At the r2SCAN+D4 level, diamond cubic Si (Fd-3m, cubic) shows a longitudinal speed of sound of 9.03 km/s, a transverse speed of sound of 5.44 km/s and a Debye temperature of 657 K. Experiment gives Si (Fd-3m) a longitudinal speed of sound of 8.98 km/s (cubic, 0 K), a transverse speed of sound of 5.34 km/s and a Debye temperature of 645 K (cubic, single crystal).

According to DFT (PBEsol), FeSi-type PdGa has a longitudinal speed of sound of 4.84 km/s, a transverse speed of sound of 2.44 km/s and a Debye temperature of 333 K.

At the revTPSS level, LaTi2Al20 (Fd-3m, cubic) shows a longitudinal speed of sound of 7.44 km/s, a transverse speed of sound of 4.52 km/s and a Debye temperature of 577 K.

At the PBE+D3 level, tetradymite-type Sb2Te2Se shows a longitudinal speed of sound of 3.33 km/s, a transverse speed of sound of 1.97 km/s and a Debye temperature of 202 K.

At the r2SCAN+rVV10 level, BaFe2Se3 (Pnma, orthorhombic) shows a longitudinal speed of sound of 3.51 km/s, a transverse speed of sound of 1.93 km/s and a Debye temperature of 218 K. As measured, it has a Debye temperature of 205 K (orthorhombic, double chains of edge-sharing FeSe4 tetrahedra, single crystal, calorimetric, heat capacity).

At the DFT (r2SCAN) level, C15 CsBi2 shows a longitudinal speed of sound of 2.38 km/s, a transverse speed of sound of 1.19 km/s and a Debye temperature of 116 K. Experimentally, it has a Debye temperature of 123 K (single crystal, calorimetric, low-temperature specific heat).

At the DFT (r2SCAN) level, YB6 (Pm-3m, cubic) shows a longitudinal speed of sound of 8.83 km/s, a transverse speed of sound of 4.75 km/s and a Debye temperature of 670 K. In the lab, it shows a Debye temperature of 570 K (diffraction, x-ray).

At the optB88-vdW level, chalcopyrite AgGaS2 (I-42d) shows a longitudinal speed of sound of 4.37 km/s, a transverse speed of sound of 1.99 km/s and a Debye temperature of 236 K. Measurements on it find a Debye temperature of 255 K (T -> 0 K).

According to DFT (r2SCAN), Na2Ti2As2O (I4/mmm, tetragonal) has a longitudinal speed of sound of 5.47 km/s, a transverse speed of sound of 3.17 km/s and a Debye temperature of 390 K.

According to DFT (r2SCAN), rock salt EuO has a longitudinal speed of sound of 4.71 km/s, a transverse speed of sound of 2.75 km/s and a Debye temperature of 358 K. As measured, it has a Debye temperature of 353 K.

At the rev-vdW-DF2 level, In (I4/mmm, tetragonal) shows a longitudinal speed of sound of 2.57 km/s, a transverse speed of sound of 0.996 km/s and a Debye temperature of 107 K. Experimentally, In (I4/mmm) has a longitudinal speed of sound of 2.56 km/s (polycrystal, 293 K), a transverse speed of sound of 710 m/s (A6 (tetragonal)) and a Debye temperature of 108 K (compiled low-temperature limit).

At the r2SCAN+D4 level, Mg3Cd (P6_3/mmc, hexagonal) shows a longitudinal speed of sound of 4.74 km/s, a transverse speed of sound of 2.70 km/s and a Debye temperature of 322 K. In experiments on it, the Debye temperature is 290 K (measured at about half the Debye temperature).

At the rVV10 level, rutile SnO2 shows a longitudinal speed of sound of 6.52 km/s, a transverse speed of sound of 3.50 km/s and a Debye temperature of 485 K. In experiments on it, the longitudinal speed of sound is 6.95 km/s (cassiterite, mean value for mineral), the transverse speed of sound is 3.809 km/s (single crystal, Voigt-Reuss-Hill average of ultrasonic elastic constants) and the Debye temperature is 563 K (rutile).

At the DFT (PBE) level, L12 ZrRh3 shows a longitudinal speed of sound of 5.81 km/s, a transverse speed of sound of 3.24 km/s and a Debye temperature of 428 K. Experiment gives it a Debye temperature of 436 K (calorimetric).

According to RPBE, CaF2 (Fm-3m, cubic) has a longitudinal speed of sound of 6.12 km/s, a transverse speed of sound of 3.33 km/s and a Debye temperature of 444 K. When it is measured, the longitudinal speed of sound is 6.68 km/s (fluorite, isotropic polycrystalline average), the transverse speed of sound is 3760 m/s and the Debye temperature is 474 K (representative value).

At the DFT (PBEsol) level, NaBrO3 (P213) shows a longitudinal speed of sound of 3.96 km/s, a transverse speed of sound of 2.30 km/s and a Debye temperature of 308 K. As measured, it has a longitudinal speed of sound of 3.954 km/s (cubic, single crystal, 298 K, Hill average of single-crystal constants, adiabatic, ultrasonic pulse), a transverse speed of sound of 2.236 km/s (cubic, single crystal, 300 K, Hill average of single-crystal constants, adiabatic, ultrasonic pulse) and a Debye temperature of 300 K (300 K, from elastic constants, Hill average from single-crystal elastic constants, ultrasonic pulse).

At the OFR2 level, rhombohedral S (R-3, rhombohedral) shows a longitudinal speed of sound of 2.85 km/s, a transverse speed of sound of 1.72 km/s and a Debye temperature of 189 K. Measurements on S (orthorhombic, Fddd) find a Debye temperature of 165 K (0 to 10 K, calorimetric).

At the OFR2 level, monoclinic Cu2GeS3 shows a longitudinal speed of sound of 5.31 km/s, a transverse speed of sound of 2.77 km/s and a Debye temperature of 348 K. As measured, Cu2GeS3 (Cc) has a longitudinal speed of sound of 5.66 km/s (298 K, ultrasonic) and a Debye temperature of 254 K (300 K).

At the DFT (PBEsol) level, IrSb3 (Im-3, cubic) shows a longitudinal speed of sound of 4.59 km/s, a transverse speed of sound of 2.63 km/s and a Debye temperature of 297 K. Measurements on it find a longitudinal speed of sound of 4675 m/s (skutterudite, 298 K, ultrasonic), a transverse speed of sound of 2717 m/s (skutterudite, 298 K, ultrasonic) and a Debye temperature of 303 K (skutterudite).

According to vdW-DF3-opt2, CsCl-type HfRh has a longitudinal speed of sound of 4.03 km/s, a transverse speed of sound of 1.31 km/s and a Debye temperature of 160 K. Experimentally, HfRh (phase not stated) has a Debye temperature of 270 K (calorimetric, annealed 3 h at 1600 °C, low-temperature specific heat).

At the RPBE level, α-Sm (R-3m, rhombohedral) shows a longitudinal speed of sound of 2.98 km/s, a transverse speed of sound of 1.76 km/s and a Debye temperature of 176 K. Experimentally, it has a longitudinal speed of sound of 2.89 km/s, a transverse speed of sound of 1.64 km/s and a Debye temperature of 169 K (calorimetric).

At the optB86b-vdW level, DyCuGe (P6_3mc, hexagonal) shows a longitudinal speed of sound of 4.44 km/s, a transverse speed of sound of 2.59 km/s and a Debye temperature of 320 K.

According to BEEF-vdW, α-Ti (P6_3/mmc, hexagonal) has a longitudinal speed of sound of 6.23 km/s, a transverse speed of sound of 3.23 km/s and a Debye temperature of 416 K. Measurements on it find a longitudinal speed of sound of 6130 m/s, or 6.13 km/s (293 K), a transverse speed of sound of 3182 m/s (293 K) and a Debye temperature of 415 K (α, A3).

At the r2SCAN+rVV10 level, rubidium-intercalated graphite (RbC8) shows a longitudinal speed of sound of 9.05 km/s, a transverse speed of sound of 5.44 km/s and a Debye temperature of 370 K. Experimentally, it has a Debye temperature of 361.9 K (calorimetric, low-temperature calorimetry).

At the PBE+U level, β-FeSe (P4/nmm) shows a longitudinal speed of sound of 1.97 km/s, a transverse speed of sound of 1.22 km/s and a Debye temperature of 74.6 K. Measurements on it find a Debye temperature of 200 K (roughly, from the speeds of sound, on a single crystal).

According to revPBE, heazlewoodite (Ni3S2) has a longitudinal speed of sound of 5.68 km/s, a transverse speed of sound of 3.01 km/s and a Debye temperature of 417 K.

According to vdW-DF-cx, CdSnP2 chalcopyrite has a longitudinal speed of sound of 4.59 km/s, a transverse speed of sound of 2.43 km/s and a Debye temperature of 273 K. Experiment gives CdSnP2 (I-42d) a Debye temperature of 264 K (chalcopyrite).

At the optB86b-vdW level, LaTe3 (Cmcm, orthorhombic) shows a longitudinal speed of sound of 3.26 km/s, a transverse speed of sound of 1.83 km/s and a Debye temperature of 183 K. As measured, it has a Debye temperature of 180 K (from the low-temperature heat capacity, on a single crystal).

According to r2SCAN+D4, B20 FeGe (P2_13, cubic) has a longitudinal speed of sound of 5.29 km/s, a transverse speed of sound of 3.11 km/s and a Debye temperature of 439 K. In the lab, FeGe (P213) shows a Debye temperature of 390 K (cubic B20, single crystal, calorimetric, low-temperature specific heat).

According to SCAN, zinc blende BP has a longitudinal speed of sound of 11.7 km/s, a transverse speed of sound of 7.71 km/s and a Debye temperature of 1109 K. Experimentally, BP (F-43m) has a Debye temperature of 980 K (sphalerite, approximate, low-temperature form).

At the vdW-DF2 level, hcp Tm (P6_3/mmc, hexagonal) shows a longitudinal speed of sound of 3.06 km/s, a transverse speed of sound of 1.78 km/s and a Debye temperature of 186 K. Measurements on it find a longitudinal speed of sound of 3.02 km/s, a transverse speed of sound of 1.77 km/s and a Debye temperature of 200 K (0 K, from elastic constants).

At the MS2 level, RbOs2O6 (Fd-3m, cubic) shows a longitudinal speed of sound of 6.01 km/s, a transverse speed of sound of 3.49 km/s and a Debye temperature of 473 K. Experiment gives it a Debye temperature of 230 K (beta-pyrochlore, powder, 1 K, calorimetric, specific heat).